Crystal & Symmetry & System & Method & Result & measured \\
\hline
orthorhombic LiUO3 & Cmcm, No. 63 & - & DFT-r2SCAN & volume per atom 11.8 Å³ per atom & - \\
trigonal CsSb(PO4)2 & P-3, No. 147 & - & DFT-PBE & formation energy -1.98 eV/atom & - \\
orthorhombic Na2P3 & Fmmm, No. 69 & - & DFT-r2SCAN & formation energy -0.43 eV/atom & - \\
BaSrO2 & P4/nmm & - & G0W0@r²SCAN & G0W0-corrected r2SCAN minimum direct band gap 3.99 eV; G₀W₀/r²SCAN gap difference Eg(direct) − Eg(fundamental) 0.01 eV & - \\
tetragonal SrEuNi4P4 & P4/mmm, No. 123 & - & DFT-r2SCAN & theoretical density 6.30 g cm⁻³; E_compound − E_competing phases 2 meV per atom; E_coh 4.53 eV/atom; DOS(EF) 0.60 per eV per atom & - \\
triclinic Y6PdI10 & P-1, No. 2 & - & r²SCAN+rVV10 & total magnetic moment per atom 0.00 μB/atom & - \\
tetragonal LaFeSi & P4/nmm, No. 129 & - & DFT-r2SCAN & theoretical density 5.97 g cm⁻³; E_compound − E_competing phases 62 meV per atom; E_coh 4.90 eV/atom; DOS(EF) 0.74 per eV per atom & - \\
Bi4Si3O12 & I-43m & no spin & DFT-r2SCAN & calculated band gap 4.44 eV & Bi4Si3O12 (I-43d): optical gap 4.35 eV (single crystal, transmission cut-off wavelength) \\
tetragonal Ni2PdPt & I4/mmm, No. 139 & - & DFT-PBE & total magnetic moment per atom 0.55 μB/atom & - \\
inverse spinel NiAl2O4 & Imma, No. 74 & - & DFT-r2SCAN & largest atomic magnetic moment 1.63 Bohr magnetons; saturation magnetization 0.00 T; energy advantage of parallel spin alignment over the best alternative arrangement -10 meV per magnetic atom & - \\
tetragonal PtS & - & - & r²SCAN+rVV10 & theoretical density 10.22 g cm⁻³; E_coh 5.12 eV/atom & density 10.04 g/cm³ (cooperite, tetragonal), cohesive energy 4.83 eV per atom \\
NiSbTe & P213 & - & DFT-r2SCAN & formation energy -0.20 eV/atom & - \\
rutile VO2 & - & - & r²SCAN+U+rVV10 fit to orders, Monte Carlo & Curie point from a fit to magnetic orderings 72 K & - \\
trigonal PdRhTe2 & P-3m1, No. 164 & - & the RPA on formation and cohesion (on PBEsol's orbitals) & RPA energy of formation ΔEf -0.35 eV/atom; RPA cohesive energy 3.66 eV/atom & - \\
Mg2HfTiO6 & R3 & - & DFT-r2SCAN & volume per atom 10.8 Å³ per atom & - \\
monoclinic Li3SbO4 & P2/c, No. 13 & - & DFT-PBE & total magnetic moment per atom 0.00 μB/atom & - \\